{"compound": "full-Heusler SnMnPd2", "method": "PBE", "lattice constant a [Å]": 6.424, "measured": "a = 6.38 Å (L21, 298 K)"}
{"compound": "KBOC", "space_group": "R3m", "method": "vdW-DF3-opt2", "lattice constant a [Å]": 10.073, "lattice constant c [Å]": 8.824, "measured": "a = 10.062, c = 8.836 Å (293 K, diffraction)"}
{"compound": "Fe3Al2Si3O12", "space_group": "Ia-3d", "method": "LDA", "lattice constant a [Å]": 11.355, "measured": "a = 11.526 Å (almandine)"}
{"compound": "orthorhombic cobalt monophosphide", "method": "AM05", "lattice constant a [Å]": 4.990, "lattice constant b [Å]": 3.222, "lattice constant c [Å]": 5.454, "measured": "a = 5.6 Å (oP8, on the paper's own axes)"}
{"compound": "Al4BaSe7", "space_group": "Pc", "method": "HSEsol", "lattice constant a [Å]": 7.611, "lattice constant b [Å]": 6.491, "lattice constant c [Å]": 14.671, "cell angle β [degrees]": 121.04}
{"compound": "AsSeI", "space_group": "P21/c", "method": "RPBE", "remark": "it relaxed far from the starting structure", "lattice constant a [Å]": 11.800, "lattice constant b [Å]": 5.184, "lattice constant c [Å]": 16.181, "cell angle β [degrees]": 136.52}
{"compound": "BaTe4O9", "space_group": "C2/c", "method": "r²SCAN+rVV10", "lattice constant a [Å]": 19.352, "lattice constant b [Å]": 4.494, "lattice constant c [Å]": 23.175, "cell angle β [degrees]": 113.22}
{"compound": "ZrSeS", "space_group": "P3m1", "method": "BLYP", "remark": "it relaxed far from the starting structure", "lattice constant a [Å]": 3.827, "lattice constant c [Å]": 11.057}
{"compound": "spinel-type potassium mercuricyanide", "method": "revPBE+D3", "lattice constant a [Å]": 12.989, "measured": "a = 12.79 Å (H1_1 (spinel type), diffraction)"}
{"compound": "Ga4Mn", "space_group": "Im-3m", "method": "revTPSS", "lattice constant a [Å]": 5.526, "measured": "a = 5.596 Å (cubic PtHg4 type, 300 K, powder X-ray diffraction)"}
{"compound": "1T-palladium ditelluride", "method": "HSEsol", "lattice constant a [Å]": 4.028, "lattice constant c [Å]": 5.022, "measured": "a = 4.037, c = 5.126 Å (Cd(OH)2 type, 293 K, X-ray powder diffraction)"}
{"compound": "filled skutterudite Fe4PrP12", "method": "MS2", "lattice constant a [Å]": 7.782, "measured": "a = 7.815 Å (filled skutterudite)"}
{"compound": "CaC2-type barium dicarbide", "method": "LDA", "lattice constant a [Å]": 4.258, "lattice constant c [Å]": 7.113, "measured": "a = 4.39, c = 7.05 Å"}
{"compound": "CrCl2", "space_group": "Pnnm", "method": "r²SCAN+U", "lattice constant a [Å]": 6.046, "lattice constant b [Å]": 6.710, "lattice constant c [Å]": 3.472, "measured": "a = 5.974, b = 6.624, c = 3.488 Å (diffraction, on the paper's own axes)"}
{"compound": "Ba2NiWO6", "space_group": "Fm-3m", "method": "r²SCAN+D3", "lattice constant a [Å]": 8.044, "measured": "a = 8.075 Å (polycrystal, powder X-ray diffraction)"}
{"compound": "MAX-phase GaTi2N", "method": "r²SCAN+rVV10", "lattice constant a [Å]": 2.990, "lattice constant c [Å]": 13.222, "measured": "a = 3.004 Å (hexagonal)"}
{"compound": "TlPbI3", "space_group": "Cmcm", "method": "LAK", "lattice constant a [Å]": 4.765, "lattice constant b [Å]": 15.530, "lattice constant c [Å]": 12.139, "measured": "a = 4.625, b = 14.885, c = 11.857 Å (diffraction, on the paper's own axes)"}
{"compound": "K2Mn(SO4)2·2H2O", "space_group": "P-1", "method": "PBE+U", "lattice constant a [Å]": 6.671, "lattice constant b [Å]": 7.580, "lattice constant c [Å]": 10.881, "cell angle α [degrees]": 72.61, "cell angle β [degrees]": 73.81, "cell angle γ [degrees]": 69.00}
{"compound": "RTP", "space_group": "Pna21", "method": "revTPSS", "lattice constant a [Å]": 13.046, "lattice constant b [Å]": 6.548, "lattice constant c [Å]": 10.618, "measured": "a = 12.963, b = 6.503, c = 10.562 Å (293 K, diffraction, on the paper's own axes)"}
{"compound": "hcp Tb", "space_group": "P63/mmc", "method": "HSE06+D3", "lattice constant a [Å]": 3.562, "lattice constant c [Å]": 5.685, "measured": "a = 3.605, c = 5.697 Å (α, hcp, 298 K)"}
{"compound": "1T-vanadium(IV) selenide", "method": "r²SCAN+D3", "lattice constant a [Å]": 3.400, "lattice constant c [Å]": 6.085, "measured": "a = 3.355, c = 6.134 Å (CdI2 type)"}
{"compound": "columbite calcium metaniobate", "method": "PBEsol", "lattice constant a [Å]": 14.948, "lattice constant b [Å]": 5.762, "lattice constant c [Å]": 5.193, "measured": "a = 14.94, b = 5.73, c = 5.22 Å (single crystal, single-crystal X-ray photographs, on the paper's own axes)"}
{"compound": "Ti2CS", "space_group": "P63/mmc", "method": "MS2", "lattice constant a [Å]": 3.194, "lattice constant c [Å]": 11.212, "measured": "a = 3.21, c = 11.2 Å (hexagonal)"}
{"compound": "hexagonal chromium(I) hydride", "method": "vdW-DF3-opt2", "lattice constant a [Å]": 2.658, "lattice constant c [Å]": 4.320, "measured": "a = 2.719, c = 4.433 Å (powder, 8 K, neutron diffraction)"}